Computed values

Calculations on Pb2Sn6Se7S (Cm) with HSE06 yield a calculated band-gap energy of 0.97 eV. With HSE06, we obtain for La3Pd4Ag4 (Immm) (constrained to the La3Pd4Zn4 lattice) a calculated band-gap energy of 0.00 eV. Calculations on Pb5Sn3 (P4/mmm) with HSE06 yield a calculated band-gap energy of 0.00 eV. With HSE06, we obtain for La2NiZrO6 (R-3) (remark: not the ground state) a calculated band-gap energy of 4.96 eV. With HSE06, we obtain for CuNiAl12 (R-3) a calculated band-gap energy of 0.00 eV. With HSE06+D3(BJ), we obtain for CH3N3O2Se (P-1) a calculated band-gap energy of 4.94 eV. Calculations on Bi2Te3 (I41md) with PBEsol+D3 yield a calculated band-gap energy of 0.00 eV. Experimentally, Bi2Te3 (rhombohedral tetradymite, R-3m) has a band gap of 0.15 eV (spectroscopy). Calculations on ZrMoSi2C4 (P3m1) with mBEEF yield a calculated band-gap energy of 0.00 eV. Calculations on Hf3VO8 (P-4m2) with PBEsol yield a calculated band-gap energy of 0.00 eV. With HSE03+SOC, we obtain for Zr4Ta2SiC4 (C2/m) a calculated band-gap energy of 0.00 eV. With BEEF-vdW, we obtain for Y2C electride (+1.5% (10-10) biaxial strain, out-of-plane dimension fixed) a calculated band-gap energy of 0.00 eV. In experiments on unstrained Y2C (R-3m), the band gap is 0 eV (metallic, no gap). With AM05, we obtain for TiVO4 (I-4m2) a calculated band-gap energy of 0.00 eV. With HSE06, we obtain for Y2NiAl4Si2 (I4/mmm) a calculated band-gap energy of 0.00 eV. With LDA, we obtain for Bi2SbS2 (C2/m) (on the lattice of Bi2AsS2) a calculated band-gap energy of 0.00 eV. With HSE06, we obtain for Mn2SiGe (P21) (-0.8% (001) biaxial strain) a calculated band-gap energy of 0.00 eV. Calculations on La2NiPdZn (Imm2) with HSE12s yield a calculated band-gap energy of 0.00 eV.